Calculated properties

1. K3Zn2F7 [I4/mmm], +2.4% biaxial strain in the (100) plane: r2SCAN meta-GGA unit cell dimension c 21.59 Å, calculated density 3.542 g/cm^3, mean NN distance 2.214 Å, shortest Zn nearest-neighbour distance 1.995 Å, maximum first-shell Zn–neighbour separation r_max 2.074 Å, lattice strain perpendicular to the (100) planes -1.473 % [observed: unstrained K3Zn2F7 (I4/mmm): a = 4.06, c = 21.171 Å (diffraction)]
2. RuCu2Ti [F-43m]: PET-OMat-S (machine-learned potential) ΔH_f -0.08 eV atom⁻¹
3. 3C-SiC, +1.5% biaxial strain in the (111) plane: LAK ΔE vs. the undeformed cell 8.373 meV atom⁻¹, ⟨σ_∥⟩ (tension positive) 8.592 GPa
4. GeCu2O4 [Fddd], +2% biaxial strain in the (110) plane, other dimensions held: DFT-LDA net magnetic moment μ 0.00 Bohr magnetons per atom
5. GeSiC2 [R3m], on the lattice of TiSiC2: TASK calculated minimum vertical band gap 3.440 eV
6. BaZn2Sn [R-3m]: DFT (PBEsol) basal-plane ρλ 13.15 10⁻¹⁶ Ω m², ρλ figure of merit for c-axis transport 16.37 10⁻¹⁶ Ω m², Poisson's ratio (Voigt–Reuss–Hill average) 0.321, isotropic aggregate V_P 3.105 km s⁻¹, isotropic aggregate V_S 1.594 km s⁻¹, θ_D from elastic constants 179.4 K
7. Li2TlAsS4 [I-42m]: HSE06 hybrid DFT volume 22.9 Å³/atom
8. Y2VBiO8 [I-4m2]: r2SCAN meta-GGA calculated E_g 2.25 eV
9. Zn2AlBiO6 [R3], -1% biaxial strain in the (11-20) plane: PBE0 calculated minimum vertical band gap 3.338 eV
10. PrOF [P4/nmm]: MACE-MPA-0 (machine-learned potential) lowest zone-center optical phonon frequency (negative if imaginary) 88.72 1/cm
11. Ca3PbF8 [Pm-3m]: HSE06 hybrid DFT calculated E_g 6.46 eV
12. Sr4SiGeO8 [F222]: HSE06 hybrid DFT calculated E_g 5.35 eV
13. ScNi4In [Cmmm]: HSE06 hybrid DFT calculated E_g 0.00 eV
14. HfAuZn2 [F-43m]: r2SCAN meta-GGA e-ph coupling constant 0.682, electronic mean free path at T = 300 K 4.436 nm
15. rhombohedral LaGaO3 [R-3c]: RPA@r2SCAN ΔH_f -2.97 eV atom⁻¹
16. K2InTlI6 [R3]: PET-OMat-S (machine-learned potential) G_Hill 4.01 GPa, E_Hill 10.70 GPa, C11 18.05 GPa, C12 9.65 GPa, C13 8.37 GPa, C33 11.31 GPa
17. Cu3Al2 [I4/mmm], on the lattice of Pd3Al2: r2SCAN meta-GGA ρλ figure of merit for c-axis transport 12.19 10⁻¹⁶ Ω m²
18. TiHf2Nb3C3 [R3], on the lattice of TiTa2Nb3C3: r2SCAN+SOC near-Fermi-level density of states (DOS, window half-width ≈ 0.2 eV) 0.839 states/eV per atom
19. Ga3AlSb2As2 [Pmm2]: HSE06 hybrid DFT (remark: doubtful) effective mass of electrons 0.14 mₑ
20. WTa [Fd-3m], on the lattice of WMo: HSE06 hybrid DFT near-Fermi-level density of states (DOS, window half-width ≈ 0.2 eV) 0.589 states/eV per atom
21. InGa3Sb2As2 [Pmm2]: DFT (PBEsol) bulk elastic modulus 56 GPa
22. CaMgAu2Si [I-4m2]: r2SCAN meta-GGA ρλ figure of merit for c-axis transport 13.22 10⁻¹⁶ Ω m²
23. Sn2SiGe2 [Cm]: DFT (PBEsol) ΔH_f 0.08 eV atom⁻¹
24. Hf2AlN [R-3m]: DFT (PBEsol) θ_D from elastic constants 394.9 K